Calculations on Fe7Ni2 in P-3m1 (+3.6% biaxial strain in the (0001) plane, other dimensions held) with DFT-PBEsol yield a D(E) averaged from about 0.2 eV below to about 0.2 eV above E$_{F}$ of 1.091 states/eV per atom, a spin polarization near E$_{F}$ of -69.08 %, a maximum local spin moment of 2.693 μ_B, a magnetocrystalline anisotropy per atom (positive favours an easy axis over an easy plane) of -0.026 meV/atom, a uniaxial magnetocrystalline anisotropy constant K$_{u}$ (positive for easy axis) of -0.355 MJ/m³ and an orbital part of the moment on the most strongly magnetic element of 0.052 μ_B.
Calculations on ordered Ga$_{0.625}$Al$_{0.375}$Te$_{0.125}$Se$_{0.875}$ in P3m1, #156 (-0.75% equibiaxial strain in (0001)) with rev-vdW-DF2 yield a harmonic mean of the directional hole effective masses of 0.264 m₀, a strain energy E$_{s}$ of 1.058 meV/atom and a mean in-plane stress σ$_{∥}$ (positive = tensile) of -0.808 GPa.
Calculations on BiNi$_{2}$GaO$_{6}$ in R3, #146 (-1.2% equibiaxial strain in (11$\bar{2}$0)) with PBEsol+DMFT yield a largest long-lived d-shell local moment in the paramagnetic state of 1.787 μ_B and a largest equal-time local magnetic moment of any d shell of 1.861 μ_B.
Calculations on ordered LaAs$_{0.5}$Sb$_{0.375}$P$_{0.125}$ in I4/mmm, #139 (+1.5% [001] uniaxial strain) with SOGGA yield a volume of 30.1 Å^3/atom.
With DFT (r2SCAN), we obtain for Ru$_{3}$Ni$_{3}$Ge$_{2}$Si$_{2}$ in Cm, #8 (+0.5% equibiaxial strain in (010)) a volume of 13.8 Å^3/atom.
Calculations on Lu$_{2}$Ni$_{3}$MnGe$_{4}$ in P$\bar{4}$m2, #115 with DFT (LDA) (remark: doubtful: it includes the strain energy of another functional's geometry) yield an E$_{form}$ of -0.62 eV per atom.
Calculations on Mg3HfAu4 in P4/mmm with MACE-MPA-0 (machine-learned potential) yield a bulk modulus B$_{0}$ of 83 GPa.
Calculations on CaBeNH in P3m1, #156 with SevenNet-0 (machine-learned potential) yield a bulk modulus B$_{0}$ of 79 GPa.
With hybrid DFT (HSE06), we obtain for YRh$_{2}$B$_{2}$C in I4/mmm, #139 (pressurized to 5 GPa) a volume of 11.8 Å^3/atom.
Calculations on ordered Ti$_{0.25}$Zr$_{0.75}$SSe in P3m1, #156 (+1% [1$\bar{1}$00] uniaxial strain) with vdW-DF yield a calculated electronic band gap of 0.31 eV.
With rVV10, we obtain for C$_{6}$N$_{6}$Se$_{3}$ in P2$_{1}$/m, #11 a volume of 16.1 Å^3/atom. Experimentally, C6N6Se3 (Pbca) has a volume of 20.38 Å³/atom (diffraction).
With rVV10, we obtain for S in I4/mmm, #139 (pressurized to 2 GPa) a lowest optical phonon frequency at Γ (imaginary shown as negative) of 188.7 cm-1.
With DFT (LDA), we obtain for GaSiO$_{3}$ in P$\bar{3}$1m, #162 a harmonic mean of the directional hole effective masses of 0.576 m₀.
Calculations on Sc3IrO6 in R-3 with LAK (remark: doubtful: it includes the strain energy of another functional's geometry) yield an E$_{form}$ of -3.11 eV per atom.
With DFT-PBEsol, we obtain for PtCoPb$_{2}$O$_{6}$ in R$\bar{3}$, #148 a D(E) averaged from about 0.2 eV below to about 0.2 eV above E$_{F}$ of 0.547 states/eV per atom, a spin polarization near E$_{F}$ of -8.39 % and a maximum local spin moment of 0.356 μ_B.
Calculations on Ti2Si in I4/mcm (on the lattice of Ti2Ge) with DFT (r2SCAN) yield an elastic stiffness c33 of 242.2 GPa, an elastic stiffness c44 of 114.5 GPa, a ν$_{VRH}$ of 0.191, a polycrystalline longitudinal sound velocity of 7.661 km/s, a v$_{t}$ (polycrystal) of 4.733 km/s and a θ$_{D}$ from the mean sound velocity of 615.0 K.